First-principles data

In the lab, Sb2Te2Se (R-3m) shows a = 4.188, c = 29.937 Å (302 K, diffraction). tetradymite-type Sb2Te2Se was studied in r2SCAN+D4, where its lattice parameter along the a axis equals 4.202 Å and its c-axis lattice parameter equals 30.705 Å.

Measurements on Au2LaGe2 (I4/mmm) find a = 4.422, c = 10.45 Å (ThCr2Si2-type tetragonal, 300 K, powder XRD). Within revPBE, Au2LaGe2 (I4/mmm) is found to have a lattice parameter along the a axis of 4.527 Å and a c-axis lattice parameter of 10.659 Å.

Experiment gives Co3S4 (Fd-3m) a = 9.401 Å (linnaeite, spinel type, 298 K, X-ray diffraction). Within rVV10, Co3S4 (Fd-3m) is found to have a lattice parameter along the a axis of 9.425 Å.

Measurements on Ni3La4O10 (Cmce) find a = 5.413, b = 27.96, c = 5.462 Å (diffraction, on the paper's own axes). Ni3La4O10 (Cmce) was studied in HSE06 hybrid DFT, where its lattice parameter along the a axis equals 5.403 Å, its b-axis lattice constant equals 27.854 Å and its c-axis lattice parameter equals 5.508 Å.

When ZnS (P63mc) is measured, a = 3.819, c = 6.246 Å (wurtzite). Within vdW-DF2, 2H-ZnS is found to have a lattice parameter along the a axis of 3.935 Å and a c-axis lattice parameter of 6.469 Å.

In the lab, AlNbNi2 (Fm-3m) shows a = 5.974 Å (Cu2MnAl type). L21 AlNbNi2 was studied in rVV10, where its lattice parameter along the a axis equals 6.022 Å.

Experimentally, BeAl2O4 (Pnma) has a = 9.415, b = 5.481, c = 4.428 Å (diffraction, on the paper's own axes). BeAl2O4 (Pnma) was studied in rVV10, where its lattice parameter along the a axis equals 9.528 Å, its b-axis lattice constant equals 5.547 Å and its c-axis lattice parameter equals 4.476 Å.

In experiments on OsCa3LiO6 (R-3c), a = 9.274, c = 10.78 Å (290 K, diffraction). OsCa3LiO6 (R-3c) was studied in AM05, where its lattice parameter along the a axis equals 9.207 Å and its c-axis lattice parameter equals 10.716 Å.

When Ta4Ba5O15 (P-3m1) is measured, a = 5.789, c = 11.82 Å (298 K, powder X-ray diffraction). Within DFT-LDA, hexagonal perovskite Ta4Ba5O15 is found to have a lattice parameter along the a axis of 5.712 Å and a c-axis lattice parameter of 11.631 Å.

Experiment gives GaNb4S8 (F-43m) a = 9.987 Å (50 K, diffraction). GaNb4S8 (F-43m) was studied in r2SCAN+rVV10, where its lattice parameter along the a axis equals 9.988 Å.

Experimentally, SnO (P4/nmm) has a = 3.8, c = 4.82 Å (B10 or B11 type). Within optB88-vdW, alpha-SnO is found to have a lattice parameter along the a axis of 3.857 Å and a c-axis lattice parameter of 4.931 Å.

In the lab, PbBr2 (Pnma) shows a = 8.059, b = 4.732, c = 9.54 Å (diffraction, on the paper's own axes). Within OFR2, cotunnite-type PbBr2 (Pnma) is found to have a lattice parameter along the a axis of 7.970 Å, a b-axis lattice constant of 4.687 Å and a c-axis lattice parameter of 9.592 Å.

Measurements on WTe2 (Pmn21) find a = 6.282, c = 14.07 Å (Td orthorhombic, 300 K, powder XRD, on the paper's own axes). WTe2 (Pmn21) was studied in r2SCAN+D4, where its lattice parameter along the a axis equals 3.503 Å, its b-axis lattice constant equals 6.284 Å and its c-axis lattice parameter equals 14.476 Å.

In experiments on Ta4Na2O11 (R-3c), a = 6.209, c = 36.619 Å (natrotantite). natrotantite (Ta4Na2O11) was studied in revTPSS, where its lattice parameter along the a axis equals 6.225 Å and its c-axis lattice parameter equals 36.880 Å.

When ZnTmCsTe3 (Cmcm) is measured, a = 4.347, b = 16.712, c = 11.516 Å (153 K, diffraction, on the paper's own axes). ZnTmCsTe3 (Cmcm) was studied in rVV10, where its lattice parameter along the a axis equals 4.420 Å, its b-axis lattice constant equals 16.713 Å and its c-axis lattice parameter equals 11.679 Å.

Experiment gives PbVO5SeF (Pbca) a = 8.147, b = 13.026, c = 9.812 Å (293 K, diffraction, on the paper's own axes). PbVO5SeF (Pbca) was studied in PBE+U, where its lattice parameter along the a axis equals 8.336 Å, its b-axis lattice constant equals 13.226 Å and its c-axis lattice parameter equals 10.023 Å.

As measured, Al2MgO4 (Fd-3m) has a = 8.08 Å (fcc, 298 K). Al2MgO4 spinel was studied in AM05, where its lattice parameter along the a axis equals 8.115 Å.

Experiment gives LuLa3Se6 (Pnnm) a = 14.62, b = 17.574, c = 4.154 Å (193 K, diffraction, on the paper's own axes). Within DFT (PBE), LuLa3Se6 (Pnnm) is found to have a lattice parameter along the a axis of 14.770 Å, a b-axis lattice constant of 17.812 Å and a c-axis lattice parameter of 4.192 Å.

In experiments on CdSb (Pbca), a = 6.47 Å (300 K, on the paper's own axes). Within OFR2, CdSb (Pbca) is found to have a lattice parameter along the a axis of 6.469 Å, a b-axis lattice constant of 8.228 Å and a c-axis lattice parameter of 8.564 Å.

Experimentally, IrNb3 (Pm-3n) has a = 5.14 Å (A15). Within MS2, IrNb3 (Pm-3n) is found to have a lattice parameter along the a axis of 5.125 Å.

In the lab, TaCo2 (Fd-3m) shows a = 6.732 Å (MgCu2 type (C15)). C15 TaCo2 (Fd-3m) was studied in r2SCAN-L, where its lattice parameter along the a axis equals 6.728 Å.

In experiments on Ga2ZnO4 (Fd-3m), a = 8.37 Å (spinel). Within PBE+D3, spinel Ga2ZnO4 (Fd-3m) is found to have a lattice parameter along the a axis of 8.395 Å.

Co2Na7O6 (C2/c) was studied in PBE0, where its lattice parameter along the a axis equals 14.522 Å, its b-axis lattice constant equals 5.777 Å, its c-axis lattice parameter equals 10.596 Å and its β angle equals 105.04 degrees.

In the lab, SnAg8Se6 (Pmn21) shows a = 7.917, b = 7.822, c = 11.045 Å (on the paper's own axes). β-SnAg8Se6 was studied in B3LYP (remark: it relaxed far from the starting structure), where its lattice parameter along the a axis equals 8.087 Å, its b-axis lattice constant equals 8.166 Å and its c-axis lattice parameter equals 11.895 Å.